Computed values

Ge3Si7 (Imm2)
functional: PBE
cell volume per atom: 21.4 Å3/atom

Hf$_{2}$TiO$_{6}$ (C222)
functional: SevenNet-l3i5 (machine-learned potential)
cell volume per atom: 23.3 Å3/atom

Cu2TeSe (P-6m2)
functional: PBEsol
cell volume per atom: 21.9 Å3/atom

gamma-trilithium phosphate
functional: MACE-MPA-0 (machine-learned potential)
cell volume per atom: 10.3 Å3/atom
experiment: volume 9.93 Å³/atom (diffraction)